cubic ordered Cd0.5Mg0.5 [Pm-3m, no. 221] by SCAN => density of states within about 0.2 eV of the Fermi level 0.304 states/eV per atom, mean Fermi velocity 13.12 10⁵ m/s
triclinic Cl8I3Sb [P-1, no. 2], +1% strain along the [100] axis, no transverse cell relaxation by PBE+D3(BJ) => lowest optical phonon at the zone centre (negative if imaginary) 36.78 cm⁻¹
hexagonal ordered InSe0.5S0.5 [P-6m2, no. 187], P-6m2 ordering, 0% unlike pairs by PBEsol0 (remark: doubtful: it includes the strain energy of another functional's geometry) => energy relative to the P-6m2 order with 33% unlike pairs -0.587 meV/atom
trigonal Si2Sr [P-3m1, no. 164] by GGA-PBEsol => lowest optical phonon at the zone centre (negative if imaginary) 156.1 cm⁻¹
orthorhombic ordered Cd0.8Zn0.2Se [Imm2, no. 44] by r²SCAN => hole mass (harmonic mean over directions) 0.246 m_e
eta-AuSn4 [Ccce, no. 68], biaxially strained by -3.6% in the (100) plane by GGA-PBE => longest distance from Sn to its first shell of neighbours 3.065 Å, strain normal to the (100) plane 4.146 %
monoclinic ordered Sc0.25In0.25Al0.5N [P2/m, no. 10], under biaxial strain of +2% in the (001) plane, other dimensions fixed by GGA-PBE => computed band gap 1.74 eV
tetragonal BiSe4Ta [I4_1/a, no. 88] by HSE03 => computed band gap 0.88 eV
WMo3Te8 [Imm2], +4.5% shear strain between [001] and [010] by rev-vdW-DF2 => mean distance to the nearest neighbour 2.728 Å, shortest distance from Te to its first shell of neighbours 2.726 Å, longest distance from Te to its first shell of neighbours 2.738 Å
monoclinic Cu2S3Sn [Cm, no. 8], +2% uniaxial strain parallel to [100] by r²SCAN => longest distance from S to its first shell of neighbours 2.532 Å, mean transverse strain -0.714 %
cubic K3S4Sb [I-43m, no. 217] by GGA-PBEsol => elastic constant C11 39.74 GPa, elastic constant C12 5.55 GPa, elastic constant C44 -2.09 GPa
trigonal Cd5Te6Zn [P3m1, no. 156], biaxially strained by +1.5% in the (11-20) plane by DFT-LDA => volume 32.6 Å³/atom
sinoite (N2OSi2) by r²SCAN => volume 11.9 Å³/atom [measured: volume = 11.76 Å³/atom (diffraction)]
orthorhombic O5Ta2 [Cmmm, no. 65], +1.5% uniaxial strain parallel to [001] by DFT-LDA => energy relative to the unstrained cell 6.824 meV/atom, uniaxial stress, positive in tension 10.72 GPa
tetragonal ClCu [P4_2/ncm, no. 138] by PET-MAD-S 1.6+D3(BJ) (machine-learned potential) => energy relative to the I41/amd structure -10.23 meV/atom
wurtzite ZnS [P63mc], -3% uniaxial strain along [11-20] by GW (G₀W₀@PBE) => computed band gap 3.33 eV [measured: unstrained ZnS (2H, P63mc): band gap = 3.91 eV (2 K, gap at Gamma)]
hexagonal ordered Ta0.5Nb0.5C [P-6, no. 174], biaxially strained by +2.4% in the (0001) plane by PET-MAD-S 1.6 (machine-learned potential) => volume 12.7 Å³/atom
monoclinic As4Ba3Cu2 [C2/m, no. 12] by WC => density of states within about 0.2 eV of the Fermi level 0.566 states/eV per atom
BaSnF6 [R-3], -0.75% biaxial strain in the (0001) plane by r²SCAN => computed smallest direct gap 6.329 eV
monoclinic ordered Zn3Mo0.5W0.5N4 [Pm, no. 6], biaxially strained by +1% in the (010) plane by HSE06@PBE => computed band gap 3.67 eV
Ba2ZrTiO6 [Amm2], on the lattice of Pb2ZrTiO6 by GGA-PBE => lowest optical phonon at the zone centre (negative if imaginary) 81.28 cm⁻¹, mean electronic relative permittivity 5.049, long-wavelength refractive index (mean over directions) 2.247
GeHfCSn [R3m] by GGA-PBEsol => density of states within about 0.2 eV of the Fermi level 0.386 states/eV per atom, mean Fermi velocity 7.169 10⁵ m/s
monoclinic Mo2N6NbZr3 [Cm, no. 8], biaxially strained by +1% in the (010) plane by PET-MAD-S 1.6 (machine-learned potential) => volume 11.6 Å³/atom
tetragonal HgNa2O2 [I4/mmm, no. 139] by GGA-PBE => lowest optical phonon at the zone centre (negative if imaginary) 106.0 cm⁻¹
orthorhombic CdO6Sr2W [Imm2, no. 44] by r²SCAN (remark: doubtful) => hole mass (harmonic mean over directions) 0.653 m_e
trigonal S [P3_221, no. 154], +3% uniaxial strain parallel to [1-100] by PBE+D3(BJ) => lattice constant c 4.420 Å, density 2.245 g/cm³, mean distance to the nearest neighbour 2.083 Å, shortest distance from S to its first shell of neighbours 2.083 Å, longest distance from S to its first shell of neighbours 2.085 Å, mean transverse strain -0.781 % [measured: unstrained S (rhombic α, Fddd): density = 2.07 g/cm³ (293 K)]
hexagonal Ag3Co [P-6m2, no. 187], under biaxial strain of +2% in the (0001) plane, other dimensions fixed by EAM (force field) => energy relative to the unstrained cell 10.36 meV/atom, mean in-plane stress, positive in tension 5.007 GPa
KLaZr2O6 [Amm2] by HSE06@PBE => computed band gap 5.15 eV
cubic double perovskite Ba2BiO6Y by SevenNet-0 (machine-learned potential) => volume 16.6 Å³/atom [measured: volume = 15.73 Å³/atom (diffraction)]
monoclinic CoRu [Cm, no. 8] by GGA-PBE (remark: doubtful: it includes the strain energy of another functional's geometry) => formation energy 0.20 eV/atom
Mn2Ge2Se3Te [Pm], -2.4% uniaxial strain along [100] by DFT-LDA => magnetic moment 1.17 μB/atom
tetragonal Nb2Ru7Ta5 [P4/mmm, no. 123] by GGA-PBEsol => formation energy -0.27 eV/atom